When tetragonal Hf2GeN4 [I-42d, no. 122] (-2.4% axial strain in the [001] direction) is calculated with r2SCAN meta-GGA, the unit-cell parameter a is 7.382 Å, the lattice parameter c is 6.462 Å, the crystal density is 9.160 g/cc, the mean distance to the closest neighbouring atom is 1.913 Å, the min. N–1NN distance is 1.855 Å and the d_max from N to its first coordination shell is 2.185 Å.
We ran PET-MAD-S 1.6 (machine-learned potential) on trigonal La6Cu2SiGeSe14 [P3, no. 143] and found that its mean atomic volume is 25.8 Å3/atom.
When orthorhombic scandium hafnium nitride Sc2HfN2 [Immm, no. 71] is calculated with r2SCAN meta-GGA, the formation energy is -1.68 eV/atom.
We ran SevenNet-0 (machine-learned potential) on tetragonal lead silicide Pb3Si5 [I-42m, no. 121] and found that its softest optical mode frequency at q = 0 (negative if unstable) is 31.67 1/cm.
We ran HSE06 hybrid DFT on trigonal Rh3PtGa2 intermetallic [P-3m1, no. 164] and found that its formation energy is -0.64 eV/atom.
When cubic tin oxide SnO [P213, no. 198] is calculated with HSE06 hybrid DFT, the mean atomic volume is 18.2 Å3/atom. In experiments on SnO (P4/nmm), the volume is 17.48 Å³/atom (diffraction).
When cubic Co6In2CN [Fm-3m, no. 225] is calculated with WC, the magnetization M is 0.46 Bohr magnetons per atom.
We ran AM05 on Pb2Hg2Zn3Te7 [R3m] (remark: doubtful: it includes the strain energy of another functional's geometry) and found that its formation energy is -0.23 eV/atom.
When cubic Ti2WNi intermetallic [Fm-3m, no. 225] (+1% axial strain in the [001] direction) is calculated with DFT (PBEsol), the mean atomic volume is 14.3 Å3/atom.
When tetragonal hafnium oxide HfO2 [P42/nmc, no. 137] is calculated with r2SCAN meta-GGA, the softest optical mode frequency at q = 0 (negative if unstable) is 59.64 1/cm, the average high-frequency dielectric constant is 4.729, the n_avg (long-wavelength limit, mean over directions) is 2.175 and the birefringence Δn (ne − no) is -0.110. As measured, HfO2 (phase not stated) has an electronic permittivity of 4 (refractive index squared) and a refractive index of 1.95 (infrared).
When trigonal BaLa intermetallic [P-3m1, no. 164] (using the BaSr cell parameters) is calculated with DFT (PBEsol) (remark: doubtful), the ρab (phonon-limited, 300 K) is 284.8 μΩ cm, the c-axis ρe-ph at 300 K is 240.0 μΩ cm, the λep is 1.458 and the conduction-electron mean free path at 300 K is 1.431 nm.
When orthorhombic barium niobium oxide BaNb2O6 [Pbam, no. 55] is calculated with DFT (PBEsol), the softest optical mode frequency at q = 0 (negative if unstable) is 37.85 1/cm, the average high-frequency dielectric constant is 5.399 and the n_avg (long-wavelength limit, mean over directions) is 2.324.
When tetragonal indium aluminum antimonide In3Al2Sb5 [I-4m2, no. 119] is calculated with DFT (PBEsol), the softest optical mode frequency at q = 0 (negative if unstable) is 33.84 1/cm, the directionally averaged lattice thermal conductivity κL at 300 K is 8.760 W/m·K, the lattice thermal conductivity perpendicular to the c axis at 300 K is 10.10 W/m·K and the directionally averaged lattice thermal conductivity at 300 K without isotope scattering is 8.812 W/m·K.
We ran DFT-LDA on Te2Se [R3m] (-3% biaxial strain in the (0001) plane) and found that its calculated minimum direct band gap is 0.705 eV.
When monoclinic InSbTe3 [Cm, no. 8] is calculated with BEEF-vdW (remark: doubtful: this method may have relaxed the cell to another structure than the given one), the mean atomic volume is 35.1 Å3/atom.
When tetragonal Sc3FeRh2 intermetallic [P4/mmm, no. 123] is calculated with DFT (PBEsol), the mean atomic volume is 15.6 Å3/atom.